Calculations on an ordered Hg0.2Cd0.8Te(11-20) slab (R3m) with HSE06, as a correction to r2SCAN+rVV10 yield an ionisation energy by HSE06 of 5.51 eV and an electron affinity by HSE06 of 4.38 eV. Calculations on a monoclinic ZrO2(11-1) slab (P21/c) with HSE06, as a correction to r2SCAN yield an ionisation energy by HSE06 of 7.83 eV and an electron affinity by HSE06 of 2.62 eV. In experiments on ZrO2 (phase not stated), the electron affinity is 2.4 eV. Calculations on a CuAu-ordered Ga0.5Al0.5As(100) slab (P-4m2) (against: water) with HSE06, as a correction to r2SCAN+rVV10 yield an ionisation energy by HSE06 of 5.54 eV and an electron affinity by HSE06 of 3.67 eV. With HSE06, as a correction to r2SCAN+rVV10, we obtain for a Bi2S3O12(20-1) slab (C2/c) an ionisation energy by HSE06 of 9.24 eV and an electron affinity by HSE06 of 3.24 eV. With HSE06, as a correction to r2SCAN+rVV10, we obtain for a rutile SnO2(110) slab (P42/mnm) an ionisation energy by HSE06 of 9.21 eV and an electron affinity by HSE06 at the most stable face of 6.31 eV. Measurements on SnO2 (P42/mnm) find an ionisation energy of 7.9 eV (valence band maximum relative to vacuum) and an electron affinity of 4.5 eV. Calculations on a CrPrCaO4(010) slab (Cmc21) with HSE06, as a correction to r2SCAN+rVV10 (remark: 4f levels left out) yield an ionisation energy by HSE06 of 4.11 eV and an electron affinity by HSE06 of -0.02 eV. With HSE06, as a correction to r2SCAN+rVV10, we obtain for an ε-In2S3(0001) slab an ionisation energy by HSE06 of 7.33 eV and an electron affinity by HSE06 of 5.85 eV. Calculations on a BeHg4Se5(100) slab (I-4) with HSE06, as a correction to r2SCAN+rVV10 yield an ionisation energy by HSE06 of 5.58 eV and an electron affinity by HSE06 at the most stable face of 4.96 eV. Calculations on a spinel Sn3N4(100) slab (Fd-3m) with HSE06, as a correction to r2SCAN+rVV10 (remark: about 0.6 eV more on a face of like energy) yield an ionisation energy by HSE06 of 6.21 eV and an electron affinity by HSE06 of 4.50 eV. Measurements on Sn3N4 (Fd-3m) find an ionisation energy of 5.9 eV (film). With HSE06, as a correction to r2SCAN+rVV10, we obtain for an AlNaK2P2(010) slab (Ibam) an ionisation energy by HSE06 of 2.19 eV and an electron affinity by HSE06 at the most stable face of -0.28 eV. Calculations on a SnAg2Te2Se(100) slab (Cmc21) with HSE06, as a correction to r2SCAN+rVV10 yield an ionisation energy by HSE06 of 5.30 eV and an electron affinity by HSE06 of 4.77 eV. With HSE06, as a correction to r2SCAN+rVV10, we obtain for a scheelite-type W2BiNaO8(112) slab (I-4) an ionisation energy by HSE06 of 7.95 eV and an electron affinity by HSE06 at the most stable face of 3.76 eV. Calculations on an ordered ZnTe0.75Se0.25(110) slab (P-43m) with HSE06, as a correction to r2SCAN+rVV10 yield an ionisation energy by HSE06 of 5.71 eV and an electron affinity by HSE06 of 3.56 eV. Calculations on a scheelite ZrGeO4(001) slab with HSE06, as a correction to r2SCAN+rVV10 yield an ionisation energy by HSE06 of 8.74 eV and an electron affinity by HSE06 at the most stable face of 2.93 eV. Calculations on the (001) surface of Sb2S6O21 (P-1) with HSE06, as a correction to r2SCAN+rVV10 yield an ionisation energy by HSE06 of 9.96 eV and an electron affinity by HSE06 at the most stable face of 3.87 eV. With HSE06, as a correction to r2SCAN+rVV10, we obtain for a La2O6S(20-1) slab (C2/c) an ionisation energy by HSE06 of 7.20 eV and an electron affinity by HSE06 of 0.43 eV. With HSE06, as a correction to r2SCAN+rVV10, we obtain for an Al4SrO7(31-1) slab (C2/c) (remark: about 0.4 eV less on a face of like energy) an ionisation energy by HSE06 of 8.05 eV and an electron affinity by HSE06 of 2.46 eV. With HSE06, as a correction to r2SCAN+rVV10, we obtain for a CdCu2SiTeS3(111) slab (Cm) (remark: a learned potential puts a cut that couldn't be used 0.12 J/m² lower) an ionisation energy by HSE06 of 5.71 eV and an electron affinity by HSE06 of 3.97 eV. Calculations on a CdBa2Se3(001) slab (Pnma) with HSE06, as a correction to r2SCAN+rVV10 (remark: from the mean of two faces 1.1 eV apart) yield an ionisation energy by HSE06 of 5.24 eV and an electron affinity by HSE06 of 2.66 eV. With HSE06, as a correction to r2SCAN+rVV10, we obtain for an AlCu2BSe4(102) slab (I-4) (against: water) an ionisation energy by HSE06 of 5.85 eV and an electron affinity by HSE06 of 3.22 eV. With HSE06, as a correction to r2SCAN+rVV10, we obtain for a ZnNaAs(100) slab (P4/nmm) (against: CdTe) an ionisation energy by HSE06 of 4.09 eV and an electron affinity by HSE06 of 2.78 eV. With HSE06, as a correction to r2SCAN+rVV10, we obtain for an ordered CuAlTe0.5S1.5(001) slab (C2) an ionisation energy by HSE06 of 6.07 eV and an electron affinity by HSE06 of 3.69 eV. Calculations on a GaMgAgTe3(110) slab (P-4) (against: water) with HSE06, as a correction to r2SCAN+rVV10 yield an ionisation energy by HSE06 of 5.62 eV and an electron affinity by HSE06 of 4.05 eV. With HSE06, as a correction to r2SCAN+rVV10, we obtain for a GeSiSe3(001) slab (C2/m) an ionisation energy by HSE06 of 5.39 eV and an electron affinity by HSE06 at the most stable face of 3.93 eV.